DFT results

36H-silicon carbide [P3m1] (-2.25% biaxial strain in the (0001) plane) was studied in r²SCAN+D3(BJ), where its energy relative to the unstrained cell equals 21.59 meV/atom and its mean in-plane stress, positive in tension equals -15.71 GPa. Within SevenNet-0 (machine-learned potential), Al$_3$MoRu$_2$ [P4/mmm] is found to have a volume of 14.2 Å³/atom. FeCo$_2$Ga$_3$ [P4/mmm] (+3% biaxial strain in the (001) plane, other dimensions held) was studied in GGA-PBEsol, where its density of states within about 0.2 eV of the Fermi level equals 0.702 states/eV per atom, its spin polarisation near the Fermi level equals -33.41 %, its largest spin moment on one atom equals 0.306 μB and its mean in-plane stress, positive in tension equals 11.62 GPa. CH7P7O4 [Pc] (at 3 GPa) was studied in DFT-LDA (remark: doubtful), where its mean electron mass equals 1.93 m_e. Within r²SCAN-L, Fe$_4$Ni$_2$CdGa [P$\bar{4}$m2] is found to have a density of states within about 0.2 eV of the Fermi level of 0.722 states/eV per atom, a spin polarisation near the Fermi level of -42.95 % and a largest spin moment on one atom of 2.757 μB. Within DFT-LDA, RhPt$_3$ [Pmmn] is found to have a density of states within about 0.2 eV of the Fermi level of 2.000 states/eV per atom. Within r²SCAN, SrPtCuGa2 [P4/nmm] is found to have a lattice constant a of 4.410 Å, a lattice constant c of 9.953 Å, a density of 8.334 g/cm³, a mean distance to the nearest neighbour of 2.668 Å, a shortest distance from Sr to its first shell of neighbours of 3.287 Å and a longest distance from Sr to its first shell of neighbours of 3.853 Å. neon (Ne) [Im$\bar{3}$m] (at 2 GPa) was studied in rVV10 (remark: doubtful: two programs disagree under rVV10), where its volume equals 14.5 Å³/atom. Within GGA-PBEsol, Y2PtZn [P4/mmm] (on the lattice of Y2NiZn) is found to have a bulk modulus of 107 GPa. Within rVV10, C$_6$N$_6$O$_3$ [P2$_1$/c] is found to have a lowest optical phonon at the zone centre (negative if imaginary) of 22.39 cm⁻¹. Within vdW-DF3-opt2, TiPdGe [P-62m] (+2.4% uniaxial strain along [0001], other dimensions held) is found to have a density of states within about 0.2 eV of the Fermi level of 0.573 states/eV per atom, an energy relative to the unstrained cell of 5.214 meV/atom and a uniaxial stress, positive in tension of 4.427 GPa. Within GGA-PBEsol, Ti$_4$Co$_2$AgIn$_4$ [P2/m] (+2.4% biaxial strain in the (001) plane) (remark: doubtful: the average over energy may be far from the value at the Fermi level itself, and can even change the other way) is found to have a density of states within about 0.4 eV of the Fermi level of 0.719 states/eV per atom. VAgZn$_6$ [P4/mmm] was studied in GGA-PBEsol, where its volume equals 14.0 Å³/atom. CaPdGa2Ge [I4mm] was studied in optB86b-vdW, where its computed band gap equals 0.00 eV. Within vdW-DF-C09, trigonal Pt3TeSSe4 [P3m1] is found to have a density of states within about 0.2 eV of the Fermi level of 0.263 states/eV per atom. Within r²SCAN+D3(BJ), C$_6$H$_4$S$_4$ [P2$_1$/c] is found to have a shortest distance from S to its first shell of neighbours of 1.736 Å and a longest distance from S to its first shell of neighbours of 1.755 Å. Within PET-OMat-S (machine-learned potential), Y2AuPd3 [P4mm] (+1.5% uniaxial strain along [100]) is found to have an energy relative to the unstrained cell of 0.521 meV/atom and a uniaxial stress, positive in tension of 0.569 GPa. In experiments on C8H20AuF6N4P (C2/m), the volume is 9.40 Å³/atom (90 K, diffraction). C$_8$H$_{20}$AuF$_6$N$_4$P [C2/m] was studied in r²SCAN+D3(BJ), where its volume equals 9.0 Å³/atom. Sc$_2$PdPt [P4/mmm] was studied in PET-OMat-S (machine-learned potential), where its lowest optical phonon at the zone centre (negative if imaginary) equals 28.43 cm⁻¹. Within GGA-PBEsol, TaCu$_6$Ni$_2$ [C2/m] is found to have an energy of formation of -0.03 eV/atom. lithium hexafluorostannate (Li$_2$SnF$_6$) [P321] (-1% biaxial strain in the (10-10) plane) was studied in MACE-MPA-0 (machine-learned potential), where its volume equals 12.1 Å³/atom. Within r²SCAN+rVV10, C6H18Cr2N12 [R-3] is found to have a largest spin moment on one atom of 2.697 μB. HfTiVTa2C5 [Pm] (+2.4% biaxial strain in the (001) plane) was studied in GGA-PBEsol, where its volume equals 10.9 Å³/atom. Within r²SCAN, Tl$_2$GaAl$_2$N$_5$ [I$\bar{4}$m2] (on the lattice of In2GaAl2N5) is found to have a mean distance to the nearest neighbour of 1.979 Å and a mean distance from the Tl site to its 4 nearest neighbours of 2.186 Å. HfZrN2 [C2/m] (-0.5% biaxial strain in the (001) plane) was studied in r²SCAN, where its density of states within about 0.4 eV of the Fermi level equals 0.301 states/eV per atom, its energy relative to the unstrained cell equals 1.037 meV/atom and its mean in-plane stress, positive in tension equals -2.601 GPa. AgCuHgGeS$_4$ [Ama2] (on the lattice of AgCuHgGeSe4) was studied in GGA-PBEsol (remark: doubtful: a control may not isolate what it is meant to, or may not be quite as described), where its density of states within about 0.4 eV of the Fermi level equals 0.424 states/eV per atom. In experiments on C6H8O5 (P2/c) at ambient pressure, the volume is 8.54 Å³/atom (203 K, diffraction). Within HSE06+D3, C$_6$H$_8$O$_5$ [P2/c] (at 4 GPa) is found to have a volume of 7.2 Å³/atom. Ba3OS2 [P-3m1] (P3m1 order with 17% unlike pairs) was studied in GGA-PBEsol, where its mean electronic relative permittivity equals 4.983 and its long-wavelength refractive index (mean over directions) equals 2.232. Within TASK, MgCd$_3$S$_4$ [R3m] is found to have a mean electron mass of 0.25 m_e. Within r²SCAN, Nb5Si3 [P63/mcm] is found to have a reflectance at 589 nm of 56.96 %, a refractive index at 589 nm of 3.679, an extinction coefficient at 589 nm of 3.507, a refractive index at 193 nm of 2.053 and an extinction coefficient at 193 nm of 2.194. AgCu$_4$In$_3$ [P3m1] was studied in PET-OMat-S (machine-learned potential), where its energy of formation equals 0.20 eV/atom. Within r²SCAN, V$_3$Zn [Pm$\bar{3}$m] is found to have a net moment of 0.41 μB/atom.